Calculations on Heusler Ni2TiGa in Fm-3m with r2SCAN-L yield a mean atomic volume of 12.6 Å^3/atom. Experiment gives it a volume of 12.71 Å³/atom (diffraction).

With vdW-DF2, we obtain for rock-salt praseodymium monoarsenide an E_form of -1.52 eV per atom. In experiments on it, the formation enthalpy is -73.4 kcal/mol (NaCl structure).

Calculations on potassium lead chloride in P21/c with DFT (PBEsol) (remark: it relaxed far from the starting structure; the highest polar mode's) yield a zone-center transverse-optic mode frequency ω_TO of 212 cm⁻¹.

Calculations on Pb5S2I6 in C2/m (on the r2SCAN+rVV10 structure) with G0W0@r2SCAN yield a calculated E_g of 2.79 eV. Measurements on Pb5S2I6 (C2/m) find an optical gap of 2.0 eV (single crystal, 298 K, approximate value, reflectance).

Calculations on NaInSe2 in R-3m (on the r2SCAN structure) with CAM-B3LYP yield a calculated direct band gap of 4.46 eV.

With revTPSS, we obtain for manganese(II) aluminate spinel in Fd-3m a single-crystal elastic constant C33 of 261 GPa, a single-crystal elastic constant C44 of 87.8 GPa and a single-crystal elastic constant C66 of 87.8 GPa. In experiments on it, the C44 is 124.9 GPa (single crystal, Brillouin scattering).

Calculations on ferruccite (sodium borofluoride) with revPBE yield a mean atomic volume of 14.1 Å^3/atom. As measured, NaBF4 (Cmcm) has a volume of 12.11 Å³/atom (diffraction).

With HSE06+D3, we obtain for 3C-carborundum in F-43m a zone-center transverse-optic mode frequency ω_TO of 831 cm⁻¹. Experiment gives SiC (F-43m) a zone-centre TO phonon of 793 cm⁻¹ (3C (zincblende), inelastic X-ray scattering).

With DFT-LDA, we obtain for rock-salt caesium hydride in Fm-3m an E_form of -0.29 eV per atom. As measured, it has a formation enthalpy of -54.2 kJ/mol (rock-salt, 298 K).

With r2SCANh, we obtain for zirconium triselenide in P21/m a clamped-ion dielectric permittivity ε(∞) of 7.87.

Calculations on vanadium aluminium carbide MAX phase in P63/mmc with PBE0 yield a bulk modulus B of 200 GPa. Experiment gives it a bulk modulus of 201 GPa (powder, synchrotron X-ray diffraction in diamond-anvil cell).

With SCAN, we obtain for CuY in Pm-3m an E_form of -0.29 eV per atom. Experiment gives it a formation enthalpy of -39 kJ/mol.

Calculations on brannerite-type magnesium metavanadate in C2/m with BEEF-vdW (remark: it relaxed far from the starting structure) yield a calculated direct band gap of 2.85 eV.

Calculations on VAgK2S4 in Fddd with revPBE yield a lattice parameter a of 5.896 Å, a lattice constant b of 13.674 Å and a c-axis lattice parameter of 23.559 Å. As measured, it has a = 5.807, b = 12.939, c = 22.296 Å (diffraction, on the paper's own axes).

With B3LYP, we obtain for MnGeAs2 in I-42d (on the r2SCAN structure) a calculated direct band gap of 2.14 eV.

Calculations on SrBi2O6 in P-31m with r2SCAN0 yield an E_form of -1.40 eV per atom.